First-principles data

ZrNbN3 [R3c] / r2SCAN / calculated energy gap: 1.75 eV
monoclinic SrMnN2 [P21/c] / r2SCAN / calculated energy gap: 0.00 eV
monoclinic Cu2GeSb2S6 [Cm] / HSE06 / calculated energy gap: 1.74 eV
rhombohedral ZnBeSiO4 [R3] / HSE06 / calculated energy gap: 6.10 eV
orthorhombic MgSb2S4 [Pbam] / HSE06 / calculated energy gap: 1.89 eV
orthorhombic GaO [Pnnm], without spin polarization / r2SCAN+U / calculated energy gap: 2.28 eV
monoclinic Ga2Te [Pm] / r2SCAN+rVV10 / calculated energy gap: 0.00 eV
orthorhombic ordered Hf0.5Zr0.5Se [Pmmn] / r2SCAN+rVV10 / calculated energy gap: 0.00 eV
orthorhombic FeN [Cmcm] / r2SCAN / calculated energy gap: 0.18 eV
PdHf2O6 [P212121] / r2SCAN / calculated energy gap: 2.11 eV
orthorhombic Ba3P4 [Fdd2] / HSE06 / calculated energy gap: 1.11 eV
monoclinic Cu2O(SO4) [C2/c] / r2SCAN+U / calculated energy gap: 1.99 eV
rhombohedral V4Si [R-3c] / r2SCAN / calculated energy gap: 0.00 eV
orthorhombic Ti2Zn3Si [Pmc21] / r2SCAN / calculated energy gap: 0.00 eV
cubic Ni2B [Fm-3m] / r2SCAN / calculated energy gap: 0.00 eV; vs experimental value: Ni2B (I4/mcm): band gap = 0 eV (metallic, no gap)
rhombohedral NaF3 [R-3m] / GW (G0W0 from HSE06) / calculated energy gap: 7.62 eV
tetragonal Al2VO4 [I-42d] / HSE06 / calculated energy gap: 2.45 eV
tetragonal RbKAgO(NO3) [P4] / HSE06 / calculated energy gap: 2.23 eV
Ag3VO4 [R3c] / r2SCAN / calculated energy gap: 1.35 eV
tetragonal KTlBr4 [I41/a] / DD-r2SCANH with spin-orbit coupling / calculated energy gap: 3.76 eV
cubic BAs / HSE06 / calculated energy gap: 1.83 eV; vs experimental value: band gap = 1.82 eV (cubic (zinc blende), single crystal, 300 K, UV-visible absorption)
cubic La2FeGa6 [Fm-3m] / r2SCAN / calculated energy gap: 0.00 eV
trigonal ordered MoSe0.5S1.5 [P3m1] / r2SCAN+rVV10 / calculated energy gap: 0.80 eV; vs experimental value: MoSe0.5S1.5 (alloy, P63/mmc): optical gap = 1.79 eV (1 layer, photoluminescence)
tetragonal Lu2Cd(NO3)8 [I-4] / HSE06 / calculated energy gap: 5.47 eV